* rocksalt NaCl, (110) slab, 8.0 Å thin film: HSE06@PBE computed band-gap energy 5.59 eV [experiment: bulk NaCl (NaCl structure, Fm-3m): band gap 8.5 eV (approximate value)]
* Pb2SnSiO6 in R-3: MS2 computed band-gap energy 1.77 eV
* cubic ZrOS, (001) slab, 8.5 Å thin film: DFT-LDA computed band-gap energy 1.91 eV
* RbO in Immm, (100) slab, 6.2 Å thin film: GGA-PBEsol computed band-gap energy 0.79 eV
* AlInTeSe, 2D form: HSE computed band-gap energy 2.12 eV
* HfO2 in P-3m1: DFT-LDA computed band-gap energy 4.42 eV [experiment: HfO2 (monoclinic, P21/c): band gap 5.7 eV]
* Sc2AgAl in Fm-3m: DFT-LDA computed band-gap energy 0.00 eV
* PdAg2 in Immm, (001) slab, 8.6 Å thin film: GGA-PBE computed band-gap energy 0.00 eV
* ordered Si0.5Ge0.5 in I-4m2, (100) slab, H-terminated 5.9 Å slab: PBE0@PBE computed band-gap energy 2.78 eV [experiment: Si0.5Ge0.5 (alloy, amorphous): optical gap 1.43 eV (film, hydrogenated a-Si,Ge:H, about 50 at.% Ge, magnetron sputtered, Tauc plot)]
* ordered W0.5Mo0.5, (001) surface slab, roughly 10 Å in thickness, a {211} face of the cubic parent, outermost tungsten substituted with vanadium: GGA-PBEsol computed band-gap energy 0.00 eV
* Ba2CaWO6 in I4/m: r2SCAN+rVV10 computed band-gap energy 3.34 eV [experiment: band gap 3.6 eV (powder, diffuse reflectance)]
* CdZn4SSe4 in Imm2: HSE06@PBE computed band-gap energy 2.05 eV
* TlTiAsSe5 in P-1: AM05 computed band-gap energy 0.64 eV
* ZrS2 in P21/c: HSE computed band-gap energy 1.50 eV [experiment: ZrS2 (phase not stated): band gap 1.68 eV (single crystal, 298 K, indirect, E perpendicular to c, optical transmission)]
* ScCdInO4 in R3m, (11-20) slab, 6.8 Å thin film: PBE0 computed band-gap energy 3.88 eV
* NbW in Cmmm, (010) slab, 20.5 Å thin film: r²SCAN computed band-gap energy 0.00 eV
* AuAg3, (0001) surface slab, ~10 Å thick, outermost Ag replaced by In: GGA-PBE computed band-gap energy 0.00 eV
* Li4SSe in R-3m, (11-20) surface, 6.2 Å film: DFT-LDA computed band-gap energy 2.81 eV
* PbGeSSe in Pmn21, (100) slab, 8.1 Å thin film: HSE computed band-gap energy 1.43 eV
* α-SnSe in Pnma, sheet, 1 layer: HSE06@PBE (remark: doubtful: the k-points may have missed a band edge, or a crossing of bands) computed band-gap energy 1.46 eV [experiment: SnSe (alpha phase monolayer, staggered black-phosphorus type, Pnma): band gap 2.12 eV (monolayer, film, 4.2 K, scanning tunneling spectroscopy)]
* Nb3W in Fm-3m, (110) surface, 9.2 Å film: PW91 computed band-gap energy 0.00 eV
* TaN in P63/mmc: AM05 computed band-gap energy 0.00 eV [experiment: TaN (ε, hexagonal B35): band gap 0 eV (a metal, no gap)]
* α-GeSe in Pnma, sheet, 3 layers: PBE0@PBE computed band-gap energy 2.02 eV [experiment: GeSe (Pnma): band gap 1.26 eV (nanostructure, 4 layers, diffuse reflectance)]
* InTaS2Se2 in Pm, 2D form, 1-layer: DFT-LDA computed band-gap energy 0.22 eV
* ordered Hf0.5Zr0.5Se2 in C2/m, 2D form, 4-layer slab: GLLB-SC computed band-gap energy 0.89 eV
* FePdSi4 in R-3m: GGA-PBEsol computed band-gap energy 0.00 eV
* LiBiCl2Br2 in Cmmm, sheet, 1 layer: PBE0@PBE computed band-gap energy 4.60 eV
* ordered Mg0.5Hg0.5Te in R3m, (11-20) slab, 9.2 Å thin film: GGA-PBEsol computed band-gap energy 1.30 eV
* ordered Pt3Ge0.5Sn0.5 in P4/mmm: GGA-PBEsol computed band-gap energy 0.00 eV
* Ga3PAs2 in Pmn21, (100) slab, 4.0 Å thin film: HSE06@PBE computed band-gap energy 2.33 eV
* SrPt5 in P6/mmm: rSCAN computed band-gap energy 0.00 eV
* TiRu in R-3m: GGA-PBEsol computed band-gap energy 0.00 eV [experiment: TiRu (B2, Pm-3m): band gap 0 eV (a metal, no gap)]